Simulation summary

cubic BaZrO3 in Pm-3m | DFT (r2SCAN) (remark: without LO-TO splitting) | highest optical phonon frequency at Γ 495 1/cm [experimental value: highest zone-centre phonon 516 cm⁻¹ (cubic perovskite, single crystal, infrared reflectivity with Kramers-Kronig analysis)]